Calculated properties

r²SCAN gives Fe5Mn3 (space group Cmmm) a bulk modulus K of 121 GPa.

r2SCAN+rVV10 predicts that the (105) surface of BiSc3Te2 (space group Immm) has a work function Φ of 3.3 eV.

r2SCAN+rVV10 predicts that GeSe2 (space group C2/c) has a lattice thermal conductivity along the a axis at 300 K from the Boltzmann transport equation with r2SCAN of 5.67 W m-1 K-1, a lattice thermal cond. κ_latt ∥ b (T = 300 K, r2SCAN, Boltzmann eq.) of 0.87 W m-1 K-1, a r2SCAN BTE lattice thermal conductivity along c at 300 K of 11.65 W m-1 K-1, a phonon mean-free-path at a normalised accumulated thermal conductivity of 0.5 at 300 K (Peierls–Boltzmann equation, r²SCAN) of 19.6 nm, a mean κ_lat at 300 K with no phonon–isotope scattering (r2SCAN phonon BTE) of 4.55 W m-1 K-1 and a four-phonon scattering rate of heat-carrying phonons normalized to their total rate at 300 K (Boltzmann equation, r2SCAN functional) of 19.1 %.

r2SCAN+rVV10 gives face-centered cubic metallic lead a density of 11.30 g cm⁻³, a decomposition energy ΔEd (compound minus competing phases) of -1 meV/atom, an atomisation energy per atom of 3.10 eV/atom and a D(EF) of 0.48 per eV per atom. Measurements on it find a density of 11.34 g/cm³ (at STP) and a cohesive energy of 2.04 eV per atom (0 K).

evGW0 predicts that In5As3S3 (space group Pmm2) has a computed Eg of 1.2 eV.

r2SCAN+rVV10 predicts that TiRb2TeS2 (space group Cmcm) has an E_form of -1.5 eV/atom.

HSE06, on the structure from r2SCAN+U, of the electrons alone, at long wavelengths gives Nb2NiMg2O8 (space group C2/c) an optical birefringence of 0.077 and a RI of 2.038.

r²SCAN gives Nb7B4C4 (space group Immm) a bulk modulus K of 293 GPa.

Boltzmann equation in r2SCAN gives AlZn2O2N (space group Cmc2_1) a fraction of the phonon thermal conductivity carried by interband tunneling at 300 K (r2SCAN BTE) of 0.74 %, a ratio of largest to smallest principal lattice thermal conductivity at 300 K from the phonon Boltzmann equation at the r²SCAN level of 1.13, a lattice thermal conductivity along the least conductive direction at 300 K (BTE, r2SCAN) of 23.57 W m-1 K-1, an average phonon linewidth-to-frequency ratio at 300 K from the Boltzmann transport equation with r2SCAN of 1.00 % and an orientationally averaged κ_lat at 300 K from r2SCAN of 25.46 W m-1 K-1.

QSGW gives Ruddlesden-Popper strontium orthotitanate (space group I4/mmm) an Eg^dir (QSGW) of 5.17 eV.

HSE predicts that chalcopyrite cadmium silicon arsenide has a net magnetic moment μ of 0.0 μ_B/atom.

r²SCAN predicts that SrCd2O3 (space group Cmcm) has a net magnetic moment μ of 0.0 μ_B/atom.

Boltzmann equation in PET-OMat, on a structure that the potential relaxed and DFT didn't gives VIrO5 (space group C2/c) (temperature: 300) (remark: without scattering by electrons or spins) a direction-averaged lattice thermal conductivity at 300 K from the phonon BTE with a machine-learning interatomic potential of 7.56 W m-1 K-1, a lattice thermal conductivity along the most conductive direction at 300 K from the Boltzmann transport equation with a machine-learned potential of 9.51 W m-1 K-1, a lattice thermal conductivity along the least conductive direction at 300 K (BTE, machine-learned potential) of 4.21 W m-1 K-1, an anisotropy factor κ_lat(max)/κ_lat(min) at T = 300 K from the BTE with MLIP force constants of 2.26, a Tr(κL)/3 of the isotope-pure crystal at 300 K from the phonon Boltzmann equation with an ML interatomic potential of 7.57 W m-1 K-1 and a 300 K lattice thermal conductivity (LTC) along a from the Peierls–Boltzmann equation using a machine-learned potential of 9.05 W m-1 K-1.

the bands' velocities (r2SCAN, with PBEsol's spin-orbit correction) predicts that Au5Pt4 (space group I4/mmm) has a plasma frequency ωp (r²SCAN, with any spin-orbit correction) of 5.13 eV.

G₀W₀@r2SCAN (with r2SCAN's spin-orbit coupling added) gives PtZnNa2O4 (space group P2/c) a computed G0W0+SOC direct band gap of 3.97 eV and a computed G0W0+SOC direct–fundamental gap difference of 0.02 eV.

r2SCAN, quasi-harmonic to first order gives Ti2Si2O7 (space group C2/m) a r2SCAN-calculated average linear thermal expansivity at T = 300 K of 3.5 ppm/K, a r2SCAN average linear TEC in the range 300–1000 K of 4.8 ppm/K, a r2SCAN Grüneisen parameter γ at 300 K of 0.67 and a thermal pressure coefficient αK_T at 300 K calculated with r²SCAN of 1.66 MPa/K.

r²SCAN gives LaTlF4 (space group Pnma) (temperature: 300) a κL along the highest-κ direction at 300 K (r2SCAN, BTE) of 1.31 W m-1 K-1, a mean κ_lat at 300 K with no phonon–isotope scattering (r2SCAN phonon BTE) of 0.95 W m-1 K-1, a four-phonon scattering rate of heat-carrying phonons normalized to their total rate at 300 K (Boltzmann equation, r2SCAN functional) of 23.0 %, a phonon mean-free-path at a normalised accumulated thermal conductivity of 0.5 at 300 K (Peierls–Boltzmann equation, r²SCAN) of 2.4 nm, a lattice thermal conductivity along the a axis at 300 K from the Boltzmann transport equation with r2SCAN of 0.93 W m-1 K-1 and a lattice thermal cond. κ_latt ∥ b (T = 300 K, r2SCAN, Boltzmann eq.) of 1.31 W m-1 K-1.

Boltzmann equation in r2SCAN gives MnAc2O5 (space group Pnma) a fraction of the phonon thermal conductivity carried by interband tunneling at 300 K (r2SCAN BTE) of 24.53 % and an average frequency-normalised phonon broadening at 300 K at the r2SCAN level of 3.4 %.

phonons alone in r2SCAN, at 300 K predicts that Cu2LiGe (space group Fm-3m) has an electron mean free path λ at 300 K (r2SCAN, with any SOC correction) of 14.2 nm and an intrinsic (phonon-limited) resistivity ρe-ph at T = 300 K (r²SCAN plus SOC correction, if any) of 7.22 μΩ cm.

r²SCAN predicts that the Ru4TaHf3 (110) surface (space group P4/mmm) has a work function Φ of 4.5 eV.

r²SCAN predicts that the GaHf2 (321) surface (space group I4/mcm) has a surface energy σ of 2.1 J m⁻².

r²SCAN predicts that grattarolaite (Fe3O3(PO4)) (space group R3m) has a cell volume per atom of 12 Å^3/atom. Measurements on Fe3O3(PO4) (R3m) find a volume of 11.54 Å³/atom (diffraction).

a fit to the RPA's screening (on r2SCAN's bands) predicts that YInO3 (space group P63cm) has a range-separation parameter of 1.39 Å⁻¹.

r²SCAN predicts that Zn3Au2Ca (space group P6/mmm) has a net magnetic moment μ of 0.0 μ_B/atom.